First-principles data

With r²SCAN, we obtain for ZnTi3N2 (P6_3/mmc) a ħω of the lowest plasmon of 14.16 eV and a spectral extent of optical hyperbolicity of 0.00 eV.

With GW (G0W0 from HSE06), we obtain for BaZnSbF (P4/nmm) a calculated smallest direct band-gap energy E_g,dir of 0.53 eV.

With r²SCAN, we obtain for Li2Ta4O11 (R-3c) a dimensionless Fröhlich hole–phonon coupling constant of 4.20, a polaron binding energy E_p (holes) of 351 meV and a polaron-renormalized hole effective mass of 11 mₑ.

With r²SCAN, we obtain for V5Ga (Cmmm) (remark: The state that began with all its spins parallel has lost its moments, and lies 30 meV per spin above this order in r2SCAN, which is far less than parallel spins do in the model. So its spins don't follow the model, and none of these values can be relied on) a T_N of 594 K, a mean-field estimate of the ordering temperature of 761 K and a Curie–Weiss temperature of -416 K.

With r²SCAN, we obtain for Li3IrF7 (Cm) a principal EFG component V_zz at the Ir site of -44.3 ×10²¹ V/m², an asymmetry parameter of the electric field gradient at Ir of 0.18, a magnitude of C_Q(Ir) of 873 MHz and a maximum iridium nuclear quadrupole resonance (NQR) frequency of 439 MHz.

With evGW0, we obtain for Ag8SnSe6 (Pmn21) (on the r2SCAN structure) (remark: it relaxed far from the starting structure) a calculated energy band gap of 0.98 eV. Experimentally, it has a band gap of 0.82 eV.

Calculations on BaGaTeO6 (P-31c) with HSE yield a maximum absolute local magnetic moment on O (atomic-sphere integration) of 0.32 μB.

Calculations on ZrIr2Si2 (I4/mmm) with r²SCAN yield a magnitude of C_Q(Ir) of 115 MHz, a maximum iridium nuclear quadrupole resonance (NQR) frequency of 57.3 MHz and a principal EFG component V_zz at the Si site of -0.34 ×10²¹ V/m².

With r²SCAN, we obtain for a magnesium atom occupying an aluminum lattice site paired with an aluminum-site vacancy in rhombohedral LaAlO3 (remark: a level of Mg_Al–v_Al may be missing) a metastable (-2/-1) level relative to the valence band maximum of 0.59 eV, a metastable (-3/-2) level relative to the valence band maximum of 0.54 eV and a metastable (-4/-3) level relative to the valence band maximum of 0.81 eV.

Calculations on AgNi2AuO4 (P-6m2) with r²SCAN+U yield a principal EFG component V_zz at the Au site of -26.3 ×10²¹ V/m², an asymmetry parameter of the electric field gradient at Au of 0.00, a magnitude of C_Q(Au) of 348 MHz and a maximum gold nuclear quadrupole resonance (NQR) frequency of 174 MHz.

With HSE06 with spin–orbit coupling, we obtain for the In0.375Al0.625As0.625P0.375/In0.3125Al0.1875Ga0.5P heterojunction, pseudomorphic on GaAs(001) a conduction-band edge of In0.3125Al0.1875Ga0.5P above that of In0.375Al0.625As0.625P0.375 of 0.129 eV.

With r²SCAN, we obtain for Zr3MnIr2 (P4/mmm) a principal EFG component V_zz at the Ir site of -10.6 ×10²¹ V/m² and an asymmetry parameter of the electric field gradient at Ir of 0.00.

Calculations on C4H4N8 (P2_1/c) with r²SCAN+rVV10 shifted to the HSE06 gap yield an Abbe's number of 12.

With r²SCAN, we obtain for the 193Ir Mössbauer parameters of CaAlIrO6 (P-31c) a nuclear quadrupole splitting of Ir of 1.58 mm/s, a principal EFG component V_zz at the Ir site of 9.95 ×10²¹ V/m² and an asymmetry parameter of the electric field gradient at Ir of 0.41.

Calculations on SrCa2Ag (P4/mmm) with r²SCAN yield a net magnetic moment μ of 0.00 μ_B/atom.

With r²SCAN+rVV10 with HSE06 band edges, we obtain for a gadolinium atom occupying an indium lattice site in In8As7P (F-43m) (16e (0.62, 0.62, 0.62), under optimal growth conditions for forming this defect) a midgap formation energy of 1.77 eV.

Calculations on Ba4NBr3 (Pmn2_1) with HSE yield a calculated smallest direct band-gap energy E_g,dir of 1.11 eV.

With r²SCAN+rVV10, we obtain for the 197Au Mössbauer parameters of Ba8AuSb5 (I-4) a nuclear quadrupole splitting of Au of -0.10 mm/s, a principal EFG component V_zz at the Au site of -0.90 ×10²¹ V/m² and an asymmetry parameter of the electric field gradient at Au of 0.00.

With r²SCAN with spin–orbit coupling, we obtain for CrMnFe6 (R-3m) a m_orb(Mn) for M ∥ c of -0.001 μB, an orbital moment per Cr atom (M ∥ a) of -0.017 μB and an orbital moment per Mn atom (M ∥ a) of 0.009 μB.

Calculations on a chromium atom occupying a niobium lattice site in R-Nb2O5 with r²SCAN with HSE06 band edges yield a (0/+1) level relative to the valence band maximum of 1.14 eV and a (0/+1) level's depth below the conduction band minimum of 2.58 eV.

Calculations on VNiSb (P4/nmm) with r²SCAN with spin–orbit coupling yield a magneto-crystalline anisotropy energy E_MCA of -0.018 meV per magnetic atom.

With r²SCAN with HSE06 band edges, we obtain for a tungsten atom occupying a tantalum lattice site in LiTa3O8 (C2/c) (on the 4e position, fractional coordinates 0, 0.67, 0.25) a (0/+1) level relative to the valence band maximum of 3.80 eV, a (0/+1) level's depth below the conduction band minimum of 1.14 eV, a (-1/0) level relative to the valence band maximum of 4.16 eV, a (-1/0) level's depth below the conduction band minimum of 0.78 eV, a (-2/-1) level relative to the valence band maximum of 4.69 eV and a (-2/-1) level's depth below the conduction band minimum of 0.25 eV.

With r²SCAN+rVV10, we obtain for Rb6Cl5 (C2/m) a CBM effective mass of 1.50 mₑ.

With r²SCAN, we obtain for the 197Au Mössbauer parameters of Pd3Au2Sb2 (C2/m) a nuclear quadrupole splitting of Au of -0.96 mm/s, a principal EFG component V_zz at the Au site of -8.68 ×10²¹ V/m² and an asymmetry parameter of the electric field gradient at Au of 0.53.

Calculations on electrons as charge carriers in HfSiSe (P4/nmm) with r²SCAN with spin–orbit coupling (remark: The undoped crystal's own electrons and holes change the coefficient by 10 μV/K or more up to 10²¹ per cm³ at 300 K, up to 10²¹ at 600 K and up to 10²¹ at 900 K, and the second set's often at heavier doping and lower temperature too. Those values hang on the overlap, and on giving electrons and holes the same relaxation time. r2SCAN can close a real gap. HSE06 gives these bands no gap) yield a highest power factor normalised by the relaxation time at 900 K of 0.85 ×10¹⁰ W/(m K² s).

Calculations on the 193Ir Mössbauer parameters of SrIrZnGa2 (P4/mmm) with r²SCAN yield a nuclear quadrupole splitting of Ir of 0.13 mm/s, a principal EFG component V_zz at the Ir site of 0.83 ×10²¹ V/m² and an asymmetry parameter of the electric field gradient at Ir of 0.00.

Calculations on Hf(CN2)2 (Pbcn) (T/K = 300) with r²SCAN yield a lattice thermal conductivity along the a axis within a single 100 nm grain of 3.0 W/mK, a b-axis lattice thermal conductivity of a single 100 nm grain of 1.5 W/mK and an intragrain lattice thermal conductivity along c for a grain size of 100 nm of 1.7 W/mK.

With optB88-vdW, we obtain for SbAs (R3m) a formation energy of -0.01 eV per atom.

With r²SCAN, we obtain for CsHgAlF6 (Imma) a principal EFG component V_zz at the Hg site of 17.4 ×10²¹ V/m² and an asymmetry parameter of the electric field gradient at Hg of 0.80.

Calculations on Ca2Cr2N3 (C2/m) with r²SCAN with spin–orbit coupling yield an orbital magnetic moment of chromium with spins along the b axis of -0.015 μB and an orbital moment μ_L of Cr for spins parallel to [−0.41 0 1] of -0.015 μB.

Calculations on K3Cu3Th2S7 (Cmcm) (based on the r2SCAN crystal structure) with G0W0 and the Bethe-Salpeter equation, for the lowest exciton, which may be dark or indirect yield a calculated optical energy gap of 2.35 eV. In the lab, it shows an optical gap of 2.49 eV (at an unstated temperature, by optical spectroscopy).

With r²SCAN with spin–orbit coupling, we obtain for LaMn2C2 (I4/mmm) a m_orb(La) for M ∥ c of -0.016 μB, a m_orb(Mn) for M ∥ c of 0.024 μB, an orbital moment per La atom (M ∥ a) of -0.012 μB and an orbital moment per Mn atom (M ∥ a) of 0.016 μB.